Calculated properties

Crystal  Space group  System  Theory  Remark  Result  observed
BaMgO2  P3121  -  PBEsol  -  calculated smallest direct gap 3.365 eV  -
TiZrZn2  Fm-3m  -  r2SCAN  -  density of states within about 0.2 eV of the Fermi level 0.318 states/eV per atom; Drude plasma energy (mean over directions) 1.763 eV; resistivity times mean free path, ρλ (mean over directions) 54.61 10⁻¹⁶ Ω m²  -
Ba4LiZn  P4/mmm  -  PBEsol  -  phonon-limited resistivity at 300 K 75.9 μΩ cm  -
YScIn2N4  Cm  -  vdW-DF2  -  hole mass (harmonic mean over directions) 0.584 m_e  -
Sc3Ge  Pm-3m  -  HSE06  -  volume 20.8 Å³ per atom  -
ZrNbAlC  P-3m1  -  MACE-MPA-0 (machine-learned potential)  -  shear modulus (Hill average) 84.06 GPa; Young's modulus (Hill average) 209.7 GPa; elastic constant C11 241.8 GPa; elastic constant C12 85.88 GPa; elastic constant C13 83.47 GPa; elastic constant C33 254.2 GPa  -
HfSi5C6  R3  -  PBEsol  -  volume 11.1 Å³ per atom  -
Mg2Zr2Li  I4/mmm  -  HSE12  doubtful: it relaxed to a cell whose proportions differ from the given one's by over 8%  lowest optical phonon at the zone centre (negative if imaginary) 96.08 cm⁻¹  -
δ-GaSe  -  under uniaxial strain of -2% in the [11-20] direction  r2SCAN+D3(BJ)  -  calculated band gap 1.55 eV  GaSe (P63mc): band gap 3.5 eV (film, 1 layer, 77 K, scanning tunnelling spectroscopy)
K3Ag2AuF6  C2/m  -  WC  -  calculated smallest direct gap 2.601 eV  -
Ba2Cu2STeSe  Cm  (001) biaxial strain, ε = +1%  LDA  -  calculated band gap 0.86 eV  -
LaScS2  P4/mmm  -  rev-vdW-DF2  -  volume 21.9 Å³ per atom  -
Mg2Pb3S5  R-3m  -  PBEsol  -  formation energy -0.88 eV per atom  -
NbRhNi  P6_3/mmc  -  PET-OMat-S (machine-learned potential)  -  elastic constant C44 47.02 GPa; Poisson's ratio (Hill average) 0.379; longitudinal speed of sound in a polycrystal 5.476 km/s; transverse speed of sound in a polycrystal 2.416 km/s; elastic Debye temperature 334.8 K  -
Pd2AgSb  Fm-3m  -  PBEsol  -  elastic constant C44 53.95 GPa; Drude plasma energy (mean over directions) 6.188 eV; resistivity times mean free path, ρλ (mean over directions) 10.92 10⁻¹⁶ Ω m²; Poisson's ratio (Hill average) 0.419  -
Hf3TaTi6Ir2  R3m  -  r2SCAN  -  formation energy -0.45 eV per atom  -
Ti2Bi5Se12  C2/m  -  r2SCAN+rVV10  -  volume 27.0 Å³ per atom  -
BaPdSnSi2  I4mm  -  WC  -  volume 22.0 Å³ per atom  -
Cd2TiO4  C2/m  -  PBEsol  -  bulk modulus 126 GPa  -
ZrNBr  Pmmn  -  rev-vdW-DF2  -  lowest optical phonon at the zone centre (negative if imaginary) 52.47 cm⁻¹; mean lattice thermal conductivity at 300 K 7.923 W/(m K); mean lattice thermal conductivity at 300 K with a single isotope of each element 8.033 W/(m K)  -
Li2BaSiO4  I-42m  -  SevenNet-l3i5 (machine-learned potential)  without LO-TO splitting  highest zone-center phonon 831 cm⁻¹  -
Ga2Se3  I4_1md  -  SevenNet-l3i5 (machine-learned potential)  -  formation energy -0.58 eV per atom  Ga2Se3 (cubic, F-43m): formation enthalpy -408.8 kJ/mol (298 K)
MgS  F-43m  -  r2SCAN+D4  -  volume 22.5 Å³ per atom  MgS (Fm-3m): volume 17.61 Å³/atom (diffraction)
Hf2TaNbGe2  Immm  +4.5% shear strain between [001] and [010]  HSE06  -  calculated band gap 0.00 eV  -
WMoPt2Al4  Pmmm  -  BEEF-vdW  -  calculated band gap 0.00 eV  -
Rb2AuCuS2  C2/m  -  HSE06  -  formation energy -0.85 eV per atom  -
SrAg4Sb2  R-3m  under uniaxial strain of +2% in the [11-20] direction  HSE06  -  density of states within about 0.2 eV of the Fermi level 0.087 states/eV per atom; energy relative to the unstrained cell 2.012 meV/atom; uniaxial stress, positive in tension 1.325 GPa  -
CdCaTe2  P4/mmm  -  PBEsol  -  bulk modulus 46 GPa  -
Ga2AlInN2As2  Pm  -  r2SCAN  -  volume 17.2 Å³ per atom  -
La2Ru3Pt  R-3m  -  PBEsol  -  density of states within about 0.2 eV of the Fermi level 0.726 states/eV per atom; shear modulus (Hill average) 38.83 GPa; Young's modulus (Hill average) 108.0 GPa; elastic constant C11 223.5 GPa; elastic constant C12 174.8 GPa; elastic constant C13 111.5 GPa  -
MgCdO2  Pmmn  -  mBJ  -  electron effective mass 0.35 electron masses  -
Mo3IrCuAl3  P3m1  -  PET-OMAD-S (machine-learned potential)  -  shear modulus (Hill average) 62.02 GPa; Young's modulus (Hill average) 166.1 GPa; elastic constant C11 265.7 GPa; elastic constant C12 131.7 GPa; elastic constant C13 110.5 GPa; elastic constant C33 310.6 GPa  -